DFT results

## MnCoSn2O6 (space group R3), +1.5% equibiaxial strain in (0001)
PBE results
remark: not the ground state
magnetization M: 0.79 μB/atom

## BiAlSb2 (space group P-4m2)
revPBE results
lowest ω_opt(Γ) (< 0 if imaginary): 42.46 cm^-1

## V5B2Si (space group I4/mcm), +2.4% uniaxial strain along [100]
PBEsol results
atomic volume: 11.2 Å³/atom
expt.: unstrained V5B2Si (I4/mcm): volume = 11.38 Å³/atom (diffraction)

## Fe2Pb (space group P6_3/mmc)
PBEsol results
ρ: 11.65 g/cm3
average nearest-neighbor distance ⟨dNN⟩: 2.596 angstrom
a-axis length: 4.451 angstrom
c-axis lattice parameter: 5.297 angstrom
avg. NN distance at the Pb site (11 neighbors): 2.759 angstrom

## Zr2TiNbC2Si2 (space group Pmm2), -0.8% equibiaxial strain in (010)
r²SCAN results
atomic volume: 15.2 Å³/atom

## ordered W0.75Mo0.25 (space group P2/m), +0.75% axial strain in the [100] direction
PBEsol results
longest center-to-vertex distance in the W coordination polyhedron: 2.757 angstrom
mean ε_trans: -0.221 %

## SnSi3C4 (space group Cm)
PBEsol results
lowest ω_opt(Γ) (< 0 if imaginary): 151.9 cm^-1

## Eu2Zn3Si (space group Pmc2_1)
PBE+U results
a-axis length: 4.552 angstrom
b lattice parameter: 7.806 angstrom
c-axis lattice parameter: 7.547 angstrom